{"formula": "Ba2SnCl6", "sg": "P-62m", "xc": "r²SCAN+rVV10", "ρ_calc [g cm⁻³]": 4.16, "cohesive energy of the solid [eV/atom]": 4.16}
{"formula": "SrNiP", "sg": "P-6m2", "xc": "DFT (PBEsol)", "λ⟨ω²⟩ [meV²]": 171, "electron-phonon-coupling-weighted log-average phonon energy [meV]": 19.9}
{"formula": "Sr7H12Br2", "sg": "P-6", "xc": "r2SCAN meta-GGA", "piezoelectric d coefficient for hydrostatic loading [pC/N]": 0.0, "maximum shear piezoelectric coefficient [pC/N]": 4.7, "maximum thickness-shear mode (TSM) coupling k² [%]": 0.7}
{"formula": "ThMn2Ge2", "sg": "I4/mmm", "xc": "r2SCAN meta-GGA", "root-mean-square Fermi speed ⟨v_F²⟩^(1/2) [10⁵ m/s]": 3.81, "squared plasma energy (ħω_p)² of the majority spin channel less that of the minority channel [eV²]": 0.0}
{"formula": "Li3MoF6", "sg": "R3", "xc": "r²SCAN+U", "calculated minimum direct band gap [eV]": 5.34}
{"formula": "NiGa", "sg": "P213", "xc": "r2SCAN meta-GGA", "net magnetization [μB per atom]": 0.00}
{"formula": "Ca2B2O5", "sg": "P2_1/c", "xc": "r2SCAN meta-GGA", "energy separation between the highest and second-highest valence bands at the VBM k-point [eV]": 0.07, "smallest splitting between the lowest and next conduction bands near the conduction band minimum [eV]": 0.41, "minimum splitting between the top two valence bands near the VBM [eV]": 0.00, "splitting between the spin-up and spin-down conduction band minima [eV]": 0.00, "splitting between the spin-up and spin-down valence band maxima [eV]": 0.00}
{"formula": "RbPtTl", "sg": "P6_3/mmc", "case": "spin-paired calculation", "xc": "r2SCAN meta-GGA", "mean atomic volume [A^3/atom]": 32.7}
{"formula": "ThPo", "sg": "Pm-3m", "xc": "isotropic Eliashberg theory in r²SCAN", "isotropic Eliashberg Tc (r2SCAN) [K]": 0.0}
{"formula": "TiNb4MoSn2", "sg": "P-4m2", "xc": "r2SCAN meta-GGA", "ΔHf [eV/atom]": -0.22}
{"formula": "Na2MgSiS4", "sg": "C2", "xc": "r²SCAN+rVV10", "ΔHf [eV/atom]": -1.29}
{"formula": "VW", "sg": "Imma", "xc": "r2SCAN meta-GGA", "ρ_calc [g cm⁻³]": 13.44, "ΔE vs. competing phases [meV atom⁻¹]": -1, "cohesive energy of the solid [eV/atom]": 6.40, "DOS at EF [per eV per atom]": 0.83}
{"formula": "BiCdO2I", "sg": "Cmcm", "measured": "BiCdO2I (alloy, I4/mmm): band gap 2.52 eV (nanostructure, optical absorption edge)", "xc": "HSE06 hybrid DFT", "calculated minimum direct band gap [eV]": 2.71, "ρ_calc [g cm⁻³]": 7.46, "ΔE vs. competing phases [meV atom⁻¹]": 55}
{"formula": "MgS", "sg": "Cmmm", "measured": "MgS (Fm-3m): volume 17.61 Å³/atom (diffraction)", "xc": "r²SCAN+rVV10", "mean atomic volume [A^3/atom]": 18.6}
{"formula": "KSbP2S6", "sg": "P2_12_12_1", "xc": "r²SCAN+rVV10", "ρ_calc [g cm⁻³]": 2.82, "cohesive energy of the solid [eV/atom]": 3.50}
{"formula": "Li3HS", "sg": "P4/mbm", "xc": "r²SCAN+rVV10", "ρ_calc [g cm⁻³]": 1.63, "ΔE vs. competing phases [meV atom⁻¹]": 51, "cohesive energy of the solid [eV/atom]": 3.10}
{"formula": "AgHoTe2", "sg": "P-42_1m", "xc": "AMSET in r²SCAN with spin-orbit coupling", "Seebeck coefficient calculated with AMSET at 300 K and a hole concentration of 10¹⁹ cm⁻³ [uV/K]": 253}
{"formula": "ScZrCd", "sg": "I4mm", "xc": "DFT (PBEsol)", "electron-phonon-coupling-weighted log-average phonon energy [meV]": 13.4, "λ⟨ω²⟩ [meV²]": 97}
{"formula": "Li2AgPb", "sg": "Fm-3m", "xc": "PBEsol with the coupling to phonons", "electronic heat capacity coefficient γel [mJ/(mol K²)]": 4.86}
{"formula": "SrTiO3", "sg": "R3m", "measured": "SrTiO3 (cubic, Pm-3m): density 5.1 g/cm³ (298 K)", "xc": "r2SCAN meta-GGA", "ρ_calc [g cm⁻³]": 5.09, "ΔE vs. competing phases [meV atom⁻¹]": -47, "cohesive energy of the solid [eV/atom]": 6.45}
{"formula": "AgTe2", "sg": "Pa-3", "xc": "r2SCAN meta-GGA", "ρ_calc [g cm⁻³]": 6.98, "cohesive energy of the solid [eV/atom]": 2.51, "DOS at EF [per eV per atom]": 0.588}
{"formula": "LiAuSn", "sg": "Pnma", "xc": "r2SCAN meta-GGA", "ρ_calc [g cm⁻³]": 8.86, "ΔE vs. competing phases [meV atom⁻¹]": 82, "cohesive energy of the solid [eV/atom]": 3.10, "DOS at EF [per eV per atom]": 0.16}
{"formula": "PdZrCl6", "sg": "P-1", "xc": "HSE06+D3", "mean atomic volume [A^3/atom]": 24.4}
{"formula": "La2ZnO4", "sg": "I4/mmm", "xc": "HSE06 hybrid DFT", "net magnetization [μB per atom]": 0.00}